Computed values

Task: estimate the CHGNet 0.3.0 (machine-learned potential) result for 3C-silicon carbide (F-43m).
Answer: volume per atom 10 Å³/atom
When it is measured, the volume is 10.35 Å³/atom (diffraction).

Task: estimate the DFT-PBEsol result for RbNbWO6 (Imma).
Answer: volume per atom 15 Å³/atom

Q: What does DFT-PBEsol give for delta-tungsten mononitride (under biaxial strain of -0.75% in the (0001) plane)?
A: The volume per atom is 10 Å³/atom.
Experimentally, unstrained WN (P-6m2) has a volume of 10.23 Å³/atom (diffraction).

Task: estimate the PET-OMat-S (machine-learned potential) result for orthorhombic IrSi2Ta (Pmn21) (under biaxial strain of +3% in the (001) plane).
Answer: volume per atom 15 Å³/atom